{"compound": "WV", "space_group": "Pm-3m", "method": "GGA-PBEsol", "mean density of states in a window of roughly ±0.4 eV centred on EF [states/eV per atom]": 0.869, "isotropic shear modulus μ (Hill approximation) [GPa]": 70.09, "modulus of elasticity (Hill average) [GPa]": 193.2, "highest Γ-point phonon frequency of the simulation cell [cm^-1]": 296.7, "enthalpy of mixing ΔH_mix with respect to pure Im-3m vanadium and Im-3m tungsten [meV per atom]": -81.71, "ν_VRH": 0.379}
{"compound": "Ti2CN", "space_group": "P4/mmm", "system": "1/1 superlattice", "method": "GGA-PBE", "mean density of states in a window of roughly ±0.4 eV centred on EF [states/eV per atom]": 0.314}
{"compound": "theta-tantalum nitride", "space_group": "P-6m2", "method": "rSCAN", "mean density of states in a window of roughly ±0.4 eV centred on EF [states/eV per atom]": 0.041}
{"compound": "BeHf3", "space_group": "P63/mmc", "method": "GGA-PBEsol", "mean density of states in a window of roughly ±0.4 eV centred on EF [states/eV per atom]": 0.878, "isotropic shear modulus μ (Hill approximation) [GPa]": 43.25, "modulus of elasticity (Hill average) [GPa]": 114.7, "elastic stiffness c11 [GPa]": 163.4, "elastic stiffness c12 [GPa]": 86.29, "elastic stiffness c13 [GPa]": 85.60}
{"compound": "L12 PdAu3", "space_group": "Pm-3m", "method": "GGA-PBEsol", "remark": "doubtful", "mean density of states in a window of roughly ±0.4 eV centred on EF [states/eV per atom]": 0.350}
{"compound": "Pd", "space_group": "Fm-3m", "method": "LDA (VWN)", "remark": "doubtful", "mean density of states in a window of roughly ±0.4 eV centred on EF [states/eV per atom]": 1.613}
{"compound": "ordered Sn0.875Si0.125", "space_group": "P-43m", "method": "GGA-PBEsol", "mean density of states in a window of roughly ±0.4 eV centred on EF [states/eV per atom]": 0.087, "isotropic shear modulus μ (Hill approximation) [GPa]": 24.24, "modulus of elasticity (Hill average) [GPa]": 61.76, "highest Γ-point phonon frequency of the simulation cell [cm^-1]": 300.3, "enthalpy of mixing ΔH_mix with respect to pure Fd-3m tin and Fd-3m silicon [meV per atom]": 56.44, "ν_VRH": 0.274}
{"compound": "AuPt", "space_group": "P4/mmm", "method": "r²SCAN", "remark": "doubtful", "mean density of states in a window of roughly ±0.4 eV centred on EF [states/eV per atom]": 0.723}
{"compound": "C14 Mg2Sr", "method": "GGA-PBEsol", "mean density of states in a window of roughly ±0.4 eV centred on EF [states/eV per atom]": 0.737, "isotropic shear modulus μ (Hill approximation) [GPa]": 17.51, "modulus of elasticity (Hill average) [GPa]": 43.27, "elastic stiffness c11 [GPa]": 49.86, "elastic stiffness c12 [GPa]": 15.56, "elastic stiffness c13 [GPa]": 14.55}
{"compound": "V2NbB6", "space_group": "R-3m", "method": "MS2", "mean density of states in a window of roughly ±0.4 eV centred on EF [states/eV per atom]": 0.403}
{"compound": "ordered Zr0.75Ti0.25N", "space_group": "Pm-3m", "method": "GGA-PBEsol", "mean density of states in a window of roughly ±0.4 eV centred on EF [states/eV per atom]": 0.381, "isotropic shear modulus μ (Hill approximation) [GPa]": 165.7, "modulus of elasticity (Hill average) [GPa]": 413.2, "highest Γ-point phonon frequency of the simulation cell [cm^-1]": 537.9, "E_mix (ref. TiN and ZrN, both Fm-3m) [meV per atom]": 53.83, "ν_VRH": 0.247}
{"compound": "NiRuAl2", "space_group": "Fm-3m", "method": "GGA-PBE", "mean density of states in a window of roughly ±0.4 eV centred on EF [states/eV per atom]": 0.379, "isotropic shear modulus μ (Hill approximation) [GPa]": 84.96, "modulus of elasticity (Hill average) [GPa]": 220.4, "highest Γ-point phonon frequency of the simulation cell [cm^-1]": 333.1, "ν_VRH": 0.297, "polycrystalline longitudinal elastic wave velocity vl [km s⁻¹]": 6.522}
{"compound": "SrAs", "space_group": "P-62m", "system": "in the SrP lattice", "method": "GGA-PBEsol", "remark": "doubtful", "mean density of states in a window of roughly ±0.4 eV centred on EF [states/eV per atom]": 0.086}
{"compound": "body-centered cubic gold", "method": "WC", "mean density of states in a window of roughly ±0.4 eV centred on EF [states/eV per atom]": 0.278}
{"compound": "ordered SnSb0.25As0.75", "space_group": "Pm-3m", "method": "SCAN", "remark": "doubtful", "mean density of states in a window of roughly ±0.4 eV centred on EF [states/eV per atom]": 0.359}
{"compound": "ruthenium diphosphide (RuP2)", "space_group": "Immm", "method": "GGA-PBEsol", "mean density of states in a window of roughly ±0.4 eV centred on EF [states/eV per atom]": 0.331, "intraband plasma frequency ωp (isotropic average) [eV]": 5.247, "mean ρ0 × λ over crystal directions [10⁻¹⁶ Ω m²]": 13.21}
{"compound": "Rh", "space_group": "Fm-3m", "method": "optB86b-vdW", "mean density of states in a window of roughly ±0.4 eV centred on EF [states/eV per atom]": 1.403}
{"compound": "PtRh", "space_group": "P4/mmm", "method": "GGA-PBEsol", "mean density of states in a window of roughly ±0.4 eV centred on EF [states/eV per atom]": 1.559, "isotropic shear modulus μ (Hill approximation) [GPa]": 125.8, "modulus of elasticity (Hill average) [GPa]": 330.2, "highest Γ-point phonon frequency of the simulation cell [cm^-1]": 225.0, "enthalpy of mixing ΔH_mix with respect to pure Fm-3m platinum and Fm-3m rhodium [meV per atom]": -14.96, "ν_VRH": 0.313}
{"compound": "A15 trimolybdenum silicide", "space_group": "Pm-3n", "method": "r²SCAN", "mean density of states in a window of roughly ±0.4 eV centred on EF [states/eV per atom]": 0.462}
{"compound": "ordered GaSb0.75P0.25", "space_group": "P-43m", "method": "DFT-LDA", "mean density of states in a window of roughly ±0.4 eV centred on EF [states/eV per atom]": 0.036, "E_mix (ref. GaSb and GaP, both F-43m) [meV per atom]": 47.71}
{"compound": "Ti4C3N", "space_group": "Pm-3m", "method": "GGA-PBEsol", "mean density of states in a window of roughly ±0.4 eV centred on EF [states/eV per atom]": 0.230, "isotropic shear modulus μ (Hill approximation) [GPa]": 208.1, "modulus of elasticity (Hill average) [GPa]": 499.9, "highest Γ-point phonon frequency of the simulation cell [cm^-1]": 605.4, "E_mix (ref. TiC and TiN, both Fm-3m) [meV per atom]": -31.90, "ν_VRH": 0.201}
{"compound": "rock-salt zirconium carbide", "method": "GGA-PBEsol", "mean density of states in a window of roughly ±0.4 eV centred on EF [states/eV per atom]": 0.163, "isotropic shear modulus μ (Hill approximation) [GPa]": 170.0, "modulus of elasticity (Hill average) [GPa]": 411.4, "elastic stiffness c11 [GPa]": 496.0, "elastic stiffness c12 [GPa]": 107.1, "elastic stiffness c44 [GPa]": 155.3, "experiment": "shear modulus = 162 GPa (298 K), Young's modulus = 400 GPa (ceramic, typical value), C11 = 470 GPa (roughly, at room temperature, from phonon dispersion curves), C12 = 100 GPa (rock salt (B1)), C44 = 159.3 GPa (rock salt, single crystal)"}
{"compound": "Mo", "space_group": "Im-3m", "method": "GGA-PBEsol", "mean density of states in a window of roughly ±0.4 eV centred on EF [states/eV per atom]": 0.639, "isotropic shear modulus μ (Hill approximation) [GPa]": 126.5, "modulus of elasticity (Hill average) [GPa]": 329.9, "elastic stiffness c11 [GPa]": 495.3, "elastic stiffness c12 [GPa]": 173.6, "elastic stiffness c44 [GPa]": 107.6, "experiment": "shear modulus = 125.1 GPa (ultrasonic interferometry), Young's modulus = 324 GPa (bcc), C11 = 460 GPa (bcc), C12 = 176 GPa (single crystal, 293 K, ultrasonic), C44 = 110 GPa (single crystal, 293 K, ultrasonic)"}
{"compound": "bcc lithium", "system": "initial structure: BCC", "method": "r²SCAN", "mean density of states in a window of roughly ±0.4 eV centred on EF [states/eV per atom]": 0.442, "intraband plasma frequency ωp (isotropic average) [eV]": 6.955, "mean ρ0 × λ over crystal directions [10⁻¹⁶ Ω m²]": 9.684, "experiment": "plasma energy = 6.4 eV (by fitting optical data)"}
{"compound": "TlH3", "space_group": "Pm-3m", "method": "PBEsol+SOC", "mean density of states in a window of roughly ±0.4 eV centred on EF [states/eV per atom]": 0.137}
{"compound": "Rh3Ru", "space_group": "Pm-3m", "method": "r²SCAN", "mean density of states in a window of roughly ±0.4 eV centred on EF [states/eV per atom]": 1.217, "enthalpy of mixing ΔH_mix with respect to pure Fm-3m rhodium and Fm-3m ruthenium [meV per atom]": 9.797}
{"compound": "CsCl-type rhodium aluminide", "method": "AM05", "mean density of states in a window of roughly ±0.4 eV centred on EF [states/eV per atom]": 0.320}
{"compound": "ordered Mg0.75Cd0.25Ag", "space_group": "Im-3m", "method": "GGA-PBEsol", "mean density of states in a window of roughly ±0.4 eV centred on EF [states/eV per atom]": 0.268, "isotropic shear modulus μ (Hill approximation) [GPa]": 29.48, "modulus of elasticity (Hill average) [GPa]": 78.70, "highest Γ-point phonon frequency of the simulation cell [cm^-1]": 253.4, "E_mix (ref. MgAg and CdAg, both Pm-3m) [meV per atom]": -6.564, "ν_VRH": 0.335}
{"compound": "TaTiC2", "space_group": "P4/nmm", "system": "2 + 2 superlattice", "method": "GGA-PBEsol", "mean density of states in a window of roughly ±0.4 eV centred on EF [states/eV per atom]": 0.260}
{"compound": "IrRh", "space_group": "P4/mmm", "method": "BLYP", "mean density of states in a window of roughly ±0.4 eV centred on EF [states/eV per atom]": 1.357, "enthalpy of mixing ΔH_mix with respect to pure Fm-3m iridium and Fm-3m rhodium [meV per atom]": -6.065}
{"compound": "ScHfN2", "space_group": "P4/nmm", "system": "2/2 superlattice", "method": "GGA-PBE", "mean density of states in a window of roughly ±0.4 eV centred on EF [states/eV per atom]": 0.226}
{"compound": "LuLaS2", "space_group": "P4/mmm", "method": "r²SCAN+rVV10", "mean density of states in a window of roughly ±0.4 eV centred on EF [states/eV per atom]": 0.472}